Ga3PAs2 (C2/c)
functional: BEEF-vdW
mean density of states in a window of roughly ±0.4 eV centred on EF: 0.468 states/eV per atom
relative energy taking the C2/m atomic ordering with 56% unlike-species pairs as zero: -3.863 meV per atom

strontium copper oxide SrCu2O2 (I41/amd), +1% biaxial strain in the (110) plane
functional: GW (G₀W₀@r²SCAN)
calculated energy band gap: 2.45 eV
experimental value: unstrained SrCu2O2 (tetragonal, I41/amd): optical gap = 3.3 eV (direct, approximate)

strontium palladium bromide SrPdBr6 (R-3)
functional: hybrid DFT (HSE06)
lattice constant a: 6.771 Å
c: 18.86 Å
ρ_calc: 4.479 g/cc
mean NN distance: 2.555 Å
min. Br–1NN distance: 2.471 Å
longest Br–neighbour distance in the first coordination sphere: 2.471 Å

Cu2HgSiS2Se2 (Fmm2)
functional: DFT (PBEsol)
B0: 75 GPa

francium zinc cadmium arsenide Fr2ZnCdAs2 (P-6m2)
functional: HSEsol+SOC
average volume per atom: 32.8 Å³/atom

TaW2Mo5 intermetallic (I4/mmm)
functional: PBEsol+DMFT
highest long-lived on-site d-electron moment in the paramagnetic (PM) phase: 0.066 μB
largest instantaneous d-shell magnetic moment: 1.747 μB
QP mass enhancement: 1.067

sodium titanium chloride NaTi2Cl6 (P-31m)
functional: SevenNet-0 (machine-learned potential)
lowest q = 0 optical phonon frequency ν_opt (minus sign if imaginary): 46.08 cm⁻¹

Hg2SiTe4 (I-42m)
functional: DD-RSH-CAM
calculated minimum direct band gap: 1.391 eV

Sn (Cmcm), +3% biaxial strain in the (001) plane
functional: hybrid DFT (HSE06)
average volume per atom: 39.5 Å³/atom
experimental value: unstrained Sn (I41/amd): volume = 27.05 Å³/atom (diffraction)

LiBSe2 (I-42d)
functional: GW (G₀W₀@HSE06)
calculated minimum direct band gap: 3.341 eV
50th-percentile optical transition energy: 7.377 eV

Ta7Mo intermetallic (R-3m), +2.4% uniaxial strain along [1-100]
functional: DFT (r2SCAN)
mean density of states in a window of roughly ±0.2 eV centred on EF: 1.135 states/eV per atom
elastic strain energy: 5.198 meV per atom
uniaxial stress (tension positive): 3.934 GPa

SiH3Cl (Cmc21), at 1 GPa
functional: r²SCAN+D3(BJ)
remark: doubtful
CBM effective mass: 0.97 m_e

Ti2CN (P-3m1), P-3m1 order with 33% unlike pairs
functional: DFT (PBEsol)
mean density of states in a window of roughly ±0.4 eV centred on EF: 0.334 states/eV per atom

ZrGeSiN4 (Imma)
functional: DFT (PBEsol)
average volume per atom: 10.7 Å³/atom

CoCu11 intermetallic (C2/m)
functional: DFT (PBEsol)
mean density of states in a window of roughly ±0.4 eV centred on EF: 0.519 states/eV per atom
near-EF spin polarization: -35.98 %
G_Hill: 62.08 GPa
modulus of elasticity (Hill average): 166.2 GPa
largest single-site spin moment (m_max): 1.249 μB
VRH Poisson's ratio: 0.339

CaGeAs2O8 (C2/m)
functional: DFT (r2SCAN)
ρ_calc: 4.338 g/cc
mean NN distance: 1.760 Å
lattice constant a: 7.888 Å
lattice constant b: 5.381 Å
c: 7.051 Å
conventional unit-cell parameter β: 92.42 °

rhodium tin sulfide RhSnS (P21/c)
functional: DFT (PBEsol)
average volume per atom: 18.3 Å³/atom

CoAu3In2 intermetallic (Cm)
functional: DFT (LDA)
remark: doubtful: it includes the strain energy of another functional's geometry
ΔEf: 0.00 eV per atom

C12H14N4O6Hg (P-1), on the lattice of C12H14N4O6Zn
functional: DD-r²SCANH
calculated energy band gap: 5.37 eV

NaTlBr2Cl2 (Cm)
functional: rev-vdW-DF2
ΔEf: -1.13 eV per atom

Cd3Mg3S2Te4 (P3m1)
functional: DFT (r2SCAN)
average volume per atom: 30.8 Å³/atom

SrNi2Ga2 intermetallic (P4/nmm)
functional: DFT (PBEsol)
remark: without LO-TO splitting
highest-frequency Γ mode without LO–TO splitting: 232 cm⁻¹

C6H8Br2N2Ni (P2/c), on the lattice of C6H8Cl2N2Ni
functional: rSCAN
calculated energy band gap: 1.00 eV

WIrNi4 intermetallic (F-43m), -1% biaxial strain in the (001) plane
functional: DFT (r2SCAN)
mean density of states in a window of roughly ±0.2 eV centred on EF: 1.011 states/eV per atom
elastic strain energy: 3.893 meV per atom
mean in-plane stress σ∥ (positive = tensile): -5.257 GPa